DFT results

Formula  Symmetry  Case  Method  Volume [Å³/atom]  measured
NiFe  P4mm  -1.5% biaxial strain in the (001) plane  PET-OMat-S (machine-learned potential)  11.0  unstrained NiFe (P4/mmm): volume = 11.49 Å³/atom (diffraction)
Pb₂SeTe  R3̄m  -  r2SCAN meta-GGA  32.1  -